Simulation summary

formula	space group	system	method	result	measured
Ba2AlSbS5	Pnma	(010) surface	r2SCAN+rVV10	surface energy 0.5 J/m²	-
Cu2MgSe2	No. 164	-	DFT (r2SCAN)	bulk modulus 75 GPa	-
Cu2Mn3TiS8	R-3m	-	DFT (r2SCAN)	formation energy -0.9 eV per atom	-
Ba8V7O22	No. 166	-	hybrid DFT (HSE06)	computed band gap 0.3 eV	-
ZrFeSi	No. 62	without spin polarization	DFT (r2SCAN)	formation energy -0.6 eV per atom	-
ordered PtSe0.25S0.75(102) surface	No. 115	-	DFT (r2SCAN)	surface energy 0.9 J/m²	-
Fe2Pt	No. 227	-	PBEsol+DMFT at 600 K with a fixed double counting, paramagnetic	paramagnet's gap by DMFT 0.0 eV; largest instantaneous local moment along one axis by DMFT 2.55 μB; paramagnet's largest lasting local moment along one axis by DMFT 2.14 μB	-
K12Au5Bi	No. 71	-	DFT (r2SCAN)	volume 40 Å³ per atom	-
Ba2MoO5	P1	-	G0W0 with spin-orbit coupling	computed band gap 5.1 eV	-
MgCo4(TeO3)4Br2	No. 15	-	r2SCAN+U+rVV10	volume 16 Å³ per atom	-
Tl2SnAs2Se6	No. 147	-	HSE06 with spin-orbit coupling	computed band gap 1.1 eV	band gap = 1.08 eV (powder, diffuse reflectance)
CaBi2O4	No. 12	-	hybrid DFT (HSE06)	computed least direct gap 3.18 eV; computed band gap with spin-orbit coupling 2.81 eV	-
RuNbO4	No. 109	-	DFT (r2SCAN)	bulk modulus 249 GPa	-
Zr2GaN	P63/mmc	-	DFT (r2SCAN)	volume 16 Å³ per atom	-
GdCuO2	No. 166	-	r2SCAN+U+rVV10	volume 16 Å³ per atom	-
BaHgS2	No. 26	-	r2SCAN+rVV10	formation energy -1.4 eV per atom	-